According to r2SCAN, disilicon dinitride oxide (Si2ON2) (Aea2) has a volume of 11 Å³/atom. In experiments on Si2ON2 (Cmc21), the volume is 11.81 Å³/atom (diffraction).
At the PBE0 level, HfB2O5 (P21/c) shows a net magnetic moment of 0.0 μB/atom.